DFT results

1. zinc blende SnC, (1 1 0) face, 9.0 Å layer with hydrogen surface passivation: r²SCAN electron affinity 2.73 eV
2. Mg₂CaSb₂ [P3̄m1, no. 164], (0001) face, d_slab = 22.7 Å: GGA-PBE surface energy 0.51 J/m2
3. Pd2GeSi [P21/m], (010) surface, 7.0 Å film: GGA-PBE (remark: doubtful: it includes the strain energy of another functional's geometry) surface energy 1.20 J/m2
4. NbZrCN [P3m1, no. 156]: GGA-PBEsol lowest optical phonon at the zone centre (negative if imaginary) 191.7 cm⁻¹
5. ZrHf [R3̄m, no. 166], (101̄0) face, d_slab = 4.5 Å: GGA-PBE density of states within about 0.2 eV of the Fermi level 1.757 states/eV per atom
6. Bi₂O₂Se [I4/mmm, no. 139], neutral interstitial O (Oᵢ), periodic cell with 25 atoms: GGA-PBEsol largest shift of a host atom 0.621 Å
7. Mo3S4Te2 [Cm], sheet, 1 layer: GGA-PBE (remark: doubtful) ionization energy 4.72 eV
8. PtCo [P2/m, no. 10], (0 0 1) face, d_slab = 19.4 Å: MEAM (force field) surface energy 1.97 J/m2
9. CaF₂ [Fm3̄m, no. 225]: PET-MAD-S 1.6 (machine-learned potential) volume 13.5 Å³/atom; vs experiment: volume 13.59 Å³/atom (298 K, diffraction)
10. HgCdPbSeTe₂ [Cm, no. 8]: LAK (remark: doubtful) hole mass (harmonic mean over directions) 0.618 m_e
11. Al₂Ga₂Sr [C2/m, no. 12], (0 1 0) face, d_slab = 6.6 Å: GGA-PBE (remark: doubtful) density of states within about 0.2 eV of the Fermi level 0.551 states/eV per atom
12. Co₂Mg [P6₃/mmc, no. 194], Pt-for-Co substitution (Pt_Co) (site 2 of 2), on 1 of 24 sublattice sites: GGA-PBEsol density of states within about 0.4 eV of the Fermi level 1.107 states/eV per atom, spin polarisation near the Fermi level -48.68 %, net spin moment of the cell 28.37 μB, largest spin moment on one atom 1.356 μB